formula	symmetry	case	method	remark	result	experiment
Al$_{7}$Ru	Pmmm, no. 47	-	PET-OMAD-S (machine-learned potential)	-	lowest optical-branch frequency at the BZ center (negative for an imaginary mode) 100.7 cm^-1	-
V6CuAu	Pm-3	-	DFT (PBEsol)	-	volume 13 A^3/atom	-
CuNNb$_{3}$	Pm-3m, no. 221	-	DFT (LDA)	-	volume 14 A^3/atom	-
Ga$_{2}$InSb$_{3}$	P6$_{3}$mc, no. 186	-	DFT (r2SCAN)	-	lowest optical-branch frequency at the BZ center (negative for an imaginary mode) 26.02 cm^-1; κ$_{l}$,avg (300 K) 13.00 W m⁻¹ K⁻¹; κ$_{L}$ (⊥ c, 300 K) 14.66 W m⁻¹ K⁻¹; average lattice thermal conductivity of the isotopically pure crystal at 300 K 13.17 W m⁻¹ K⁻¹	-
Mg$_{4}$S$_{3}$Te	R3m, no. 160	-	DFT (PBEsol)	-	elastic tensor component C$_{13}$ 33.39 GPa; elastic tensor component C$_{33}$ 84.59 GPa; elastic tensor component C$_{44}$ 12.07 GPa; ν (Hill average) 0.358; longitudinal acoustic velocity (polycrystalline average) 5.158 km/s; transverse wave speed c$_{T}$ in a polycrystalline solid 2.426 km/s	-
Ba2GaO3Br	P4/nmm	on the lattice of Ba2InO3Br	evGW0@r2SCAN	-	theoretical energy band gap 3.1 eV	-
stannite Ag$_{2}$S$_{4}$SnZn	-	-	B3PW91	-	theoretical energy band gap 1.7 eV	-
Ca$_{2}$Rh$_{3}$Zn	R-3m, no. 166	-	PBEsol+SOC	-	density of states within about 0.2 eV of the Fermi energy 0.844 states/eV per atom	-
CoSiZn	P2$_{1}$/m, no. 11	-	DFT (r2SCAN)	-	E$_{f}$ -0.2 eV atom⁻¹	-
CoPd7	Fm-3m	-	SOGGA	-	density of states within about 0.2 eV of the Fermi energy 1.582 states/eV per atom; spin polarisation in the vicinity of the Fermi level -48.17 %; max. atomic spin moment m$_{s}$ 2.153 μ_B	-
GePd	P2$_{1}$3, no. 198	at 15 GPa	DFT (PBEsol)	-	volume 14 A^3/atom	GePd (Pnma) at ambient pressure: volume = 15.75 Å³/atom (diffraction)
Hf2Ti2CN3	Pmmm	-	DFT (PBEsol)	-	density of states within about 0.2 eV of the Fermi energy 0.339 states/eV per atom; Voigt–Reuss–Hill shear modulus 188.7 GPa; Hill-averaged Young's modulus 460.9 GPa; ν (Hill average) 0.222; longitudinal acoustic velocity (polycrystalline average) 7.303 km/s; transverse wave speed c$_{T}$ in a polycrystalline solid 4.367 km/s	-
Cd$_{5}$S$_{2}$Te$_{3}$	Imm2, no. 44	-	Stillinger-Weber (force field)	-	Voigt–Reuss–Hill shear modulus 25.63 GPa; Hill-averaged Young's modulus 65.41 GPa; ν (Hill average) 0.276; longitudinal acoustic velocity (polycrystalline average) 3.854 km/s; transverse wave speed c$_{T}$ in a polycrystalline solid 2.144 km/s; Debye temperature (elastic) 228.7 K	-
SbTe$_{5}$	P2/m, no. 10	+3% biaxial strain in the (001) plane, other dimensions held	HSEsol	-	energy difference ΔE with respect to the unstrained lattice 15.76 meV/atom; average in-plane normal stress (+ tensile, − compressive) 2.463 GPa	-
hcp Ca	P63/mmc	-	RPA@r2SCAN	-	E − E$_{fcc}$ 1.86 meV/atom	-
Ga$_{5}$Si	P-62m, no. 189	-	hybrid DFT (HSE06)	-	theoretical energy band gap 0.0 eV	-
Se$_{2}$Zr	R-3m, no. 166	-	DFT (PBEsol)	-	theoretical E$_{g}$^dir 1.028 eV	Se2Zr (P-3m1): smallest direct gap = 1.61 eV
KNaMg2Bi2	P4mm	-	hybrid DFT (HSE06)	-	E$_{f}$ -0.5 eV atom⁻¹	-
In$_{4}$SSe$_{2}$Te	Cm, no. 8	-	rVV10	without LO-TO splitting	highest Γ-point phonon frequency 246 cm^-1	-
PtS$_{6}$SnTi	R3, no. 146	+2.4% biaxial strain in the (0001) plane, other dimensions held	HSE06+D3(BJ)	-	lowest optical-branch frequency at the BZ center (negative for an imaginary mode) 39.11 cm^-1	-
Cu$_{2}$NiO$_{4}$Si	P2/m, no. 10	-	PBEsol+SOC	-	net magnetization 0.2 μB per atom	-
F$_{3}$PS	Pmn2$_{1}$, no. 31	-	HSE06+D3	without LO-TO splitting	highest Γ-point phonon frequency 960 cm^-1	-
GaLaOSe$_{2}$	Pbcm, no. 57	-	hybrid DFT (HSE06)	-	theoretical energy band gap 2.5 eV	-
Ge	Cmmm, no. 65	-	DFT (PBEsol)	doubtful	volume 18 A^3/atom	Ge (Fd-3m): volume = 22.63 Å³/atom (diffraction)
Mo$_{2}$TaW$_{3}$	Cmm2, no. 35	-	LDA (VWN)	-	density of states within about 0.2 eV of the Fermi energy 0.451 states/eV per atom	-
Y3In3Bi2O14	C2	-	DFT (r2SCAN)	-	electron effective mass m* 0.32 m_e	-
Ca$_{2}$HfS$_{4}$	I4/mmm, no. 139	-	PBE0	-	theoretical energy band gap 1.8 eV	-
In$_{3}$LiSc$_{3}$Si$_{2}$	P-62m, no. 189	-	DFT (r2SCAN)	-	E$_{f}$ -0.5 eV atom⁻¹	-
Hf$_{2}$S$_{2}$Se$_{4}$Ti	C2, no. 5	-	BEEF-vdW	-	volume 25 A^3/atom	-
HgZn4Se4Te	Imm2	-	PET-MAD-S 1.6 (machine-learned potential)	-	E$_{f}$ -0.7 eV atom⁻¹	-
AlS$_{6}$Sb$_{2}$Sc	R3m, no. 160	-	HSE06+D3(BJ)	-	electron effective mass m* 0.56 m_e	-
BaIr2Co	R3m	-	DFT (PBEsol)	-	net magnetization 0.5 μB per atom	-